Calculated properties

Calculations on Zn4Ni3CdO8 (P3m1) with PBE+U yield a largest single-site spin moment (m_max) of 1.790 Bohr magnetons.
Calculations on Mo2Pb3O7 (I4/mmm) with r²SCAN yield a cell volume per atom of 13.8 Å^3/atom.
Calculations on Zr3MoTi4Si8 (Pmm2) with GGA-PBE yield a ρ of 5.045 g/cc, an average nearest-neighbor distance of 2.611 Å, a length of lattice vector a of 3.713 Å, a b-axis length of 7.432 Å, a lattice constant c of 9.372 Å and a mean Mo-site bond distance (CN = 12) of 2.842 Å.
With MACE-MPA-0 (machine-learned potential), we obtain for ScGaO3 (R3m) a cell volume per atom of 12.0 Å^3/atom.
Calculations on CdCaF4 (Cmmm) with GGA-PBE (remark: doubtful) yield a hole effective mass (harmonic mean over directions) of 2.542 mₑ.
With MACE-MPA-0 (machine-learned potential), we obtain for AlNi6Mn (P4/mmm) a cell volume per atom of 11.4 Å^3/atom.
Calculations on PdPtFe2 (Cmmm) (cell parameters taken from Fe2PtNi) with GGA-PBEsol yield an average nearest-neighbor distance of 2.562 Å and a mean Pd-site bond distance (CN = 12) of 2.585 Å.
Calculations on Ru2NbZrSi2 (Pm) (uniaxial [100] strain of +1%) with GGA-PBE yield a length of lattice vector a of 6.671 Å, a b-axis length of 3.716 Å, a lattice constant c of 11.25 Å, a ρ of 7.906 g/cc, an average nearest-neighbor distance of 2.551 Å and a minimum distance from Nb to its nearest neighbors of 2.659 Å.
Calculations on RuCoAl2 (P21) (-1.5% biaxial strain in the (100) plane) with PET-OMAD-S (machine-learned potential) yield an energy relative to the unstrained structure of 5.775 meV/atom and a mean biaxial stress (tension positive) of -4.996 GPa.
With WC, we obtain for PdCo2RuSi8 (R3m) (remark: doubtful: it includes the strain energy of another functional's geometry) a formation energy per atom of -0.42 eV/atom.
Calculations on dipotassium monoxide (K2O) (Fm-3m) with GGA-PBEsol yield a polycrystalline shear modulus in the Voigt-Reuss-Hill approximation of 14.17 GPa, a modulus of elasticity (Hill average) of 36.92 GPa, a C11 of 67.43 GPa, a C12 of 13.01 GPa and a C44 of 8.86 GPa.
Calculations on CoAu2PtSi4 (Pm) with LDA yield a density of states N(E) averaged over approximately EF ± 0.2 eV of 0.350 states/eV per atom.
With GGA-PBE, we obtain for CuLiPO4 (R-3) (remark: not the ground state) a formation energy per atom of -1.73 eV/atom.
Calculations on TiMnSrSe4 (Imma) (ε_biax = -3% in the (001) plane) with GGA-PBEsol yield a cell volume per atom of 24.2 Å^3/atom.
With GGA-PBEsol, we obtain for Pb2TiSnO6 (Pmm2) a longest Pb bond length in the first coordination shell of 2.874 Å.
Calculations on manganese gallium nitride (Mn3GaN) (Pm-3m) (magnetic ordering: ferromagnetic) with GGA-PBEsol yield a length of lattice vector a of 3.723 Å, a ρ of 7.997 g/cc and an average nearest-neighbor distance of 2.016 Å. In experiments on Mn3GaN (Pm-3m), a = 3.888 Å (295 K).
Calculations on wurtzite indium monoarsenide with CHGNet 0.3.0 (machine-learned potential) yield a cell volume per atom of 29.7 Å^3/atom. Experiment gives InAs (F-43m) a volume of 27.79 Å³/atom (diffraction).
Calculations on Cd3SeTe2 (P3m1) (pressurized to 4.5 GPa) with PET-MAD-S 1.6 (machine-learned potential) yield a min. optical phonon freq. at Γ (imag. as negative) of 20.21 cm⁻¹.
With GGA-PBE, we obtain for LaAgPb5 (P4/mmm) (+1.5% biaxial strain in the (001) plane) a cell volume per atom of 31.3 Å^3/atom.
With GGA-PBEsol, we obtain for Ni3CoFe4 (P4mm) (ε_biax = +1.2% in the (100) plane) a cell volume per atom of 10.9 Å^3/atom.
With rev-vdW-DF2, we obtain for MoTaSeSTe2 (P3m1) a ρ of 7.817 g/cc, an average nearest-neighbor distance of 2.603 Å, a length of lattice vector a of 3.456 Å, a lattice constant c of 13.21 Å and a mean Ta-site bond distance (CN = 6) of 2.687 Å.
Calculations on MnZnSSe (R3m) with GGA-PBEsol (remark: not the ground state) yield a formation energy per atom of -0.41 eV/atom.
With GGA-PBEsol, we obtain for Sn3C2Ge (I-4m2) (+1.5% uniaxial strain along [110], other dimensions held) an energy relative to the unstrained structure of 1.991 meV/atom and a uniaxial normal stress (compression negative) of 2.168 GPa.
Calculations on ZnCd5Te6 (P31m) (-2% biaxial strain in the (0001) plane) with HSEsol yield a computed direct band gap of 1.411 eV.
With rev-vdW-DF2, we obtain for NbPBr (P-6m2) (cell parameters taken from NbPCl) a computed band-gap energy of 0.00 eV.
Calculations on SbScSe2Te (R3m) with PBE+D3(BJ) yield a polycrystalline shear modulus in the Voigt-Reuss-Hill approximation of 26.30 GPa, a modulus of elasticity (Hill average) of 64.87 GPa, a C11 of 85.73 GPa, a C12 of 24.07 GPa and a C13 of 22.58 GPa.
Calculations on Ge8SSe5Te2 (Pm) with rev-vdW-DF2 yield a hole effective mass (harmonic mean over directions) of 0.362 mₑ.
Calculations on ordered Cd0.5Zn0.5In2O4 (F-43m) (uniaxial [001] strain of +1.5%) with GGA-PBE yield a cell volume per atom of 14.0 Å^3/atom.
With PET-OMAD-S (machine-learned potential), we obtain for SnCdNa2Se4 (C2/m) (-2.25% (010) biaxial strain, out-of-plane dimension fixed) an energy relative to the unstrained structure of 7.084 meV/atom and a mean biaxial stress (tension positive) of -2.238 GPa.
Calculations on GeSi13 (Cm) (ε_biax = -3% in the (001) plane) with GGA-PBEsol yield a length of lattice vector a of 12.39 Å, a b-axis length of 3.741 Å, a lattice constant c of 11.80 Å, a ρ of 2.672 g/cc, an average nearest-neighbor distance of 2.315 Å and a minimum distance from Ge to its nearest neighbors of 2.351 Å.
Calculations on ordered Hg0.5Zn0.5S (Cm) with Stillinger-Weber (force field) yield a min. optical phonon freq. at Γ (imag. as negative) of 50.02 cm⁻¹.
Calculations on ordered In0.25Ga0.75Se (P3m1) (uniaxial [11-20] strain of -1.5%) with PBE+D3(BJ) yield an average lateral strain of 0.369 %.